formula  symmetry  system  expt.  theory  remark  result
NbHf2Mg  Pmm2  -  -  PET-OMAD-S (machine-learned potential)  -  bulk modulus 93 GPa
CdBr2  -  sheet, on the lattice of CdCl2  -  DFT (LDA)  -  electron affinity 3.85 eV
Cu4AlSi  P-6m2  -  -  SevenNet-0 (machine-learned potential)  -  bulk modulus 130 GPa
NbHfSr2O6  P4/mmm  -  -  MACE-MPA-0 (machine-learned potential)  -  volume 13.9 Å³ per atom
Ir2TiHfSi4  Pm  -2% uniaxial strain along [010]  -  DFT (r2SCAN)  -  lattice constant a 4.708 Å; lattice constant b 3.801 Å; lattice constant c 6.528 Å; density 10.28 g/cm³; mean distance to the nearest neighbour 2.415 Å; shortest distance from Hf to its first shell of neighbours 2.465 Å
NiCo4Fe5  Cmmm  +2.4% biaxial strain in the (001) plane, other dimensions held  -  PET-OMat-S (machine-learned potential)  -  energy relative to the unstrained cell 14.21 meV/atom; mean in-plane stress, positive in tension 7.913 GPa
In2Li3  R-3m  -  volume 19.18 Å³/atom (diffraction)  DFT (PBE)  -  volume 19.1 Å³ per atom
hafnium oxide (HfO2)  P-3m1  +5.4% shear strain between [11-20] and [0001]  -  PBE+D3(BJ)  -  energy relative to the unstrained cell 0.417 meV/atom; shear stress 0.155 GPa
VBiO3  R3m  -  -  DFT (PBEsol)  doubtful: it includes the strain energy of another functional's geometry  energy of formation -1.76 eV per atom
Sr3NCl3  Pm-3m  -  -  PET-OMat-S+D3(BJ) (machine-learned potential)  -  bulk modulus 45 GPa
B20 cobalt monosilicide  P2_13  -3% biaxial strain in the (001) plane, other dimensions held  -  PET-MAD-S 1.6 (machine-learned potential)  -  energy relative to the unstrained cell 33.08 meV/atom; mean in-plane stress, positive in tension -18.37 GPa
ordered WS1.5Se0.5  Pmm2  -  -  r2SCAN+D3(BJ)  -  lattice constant a 3.201 Å; lattice constant b 12.60 Å; lattice constant c 5.540 Å; density 8.067 g/cm³; mean distance to the nearest neighbour 2.425 Å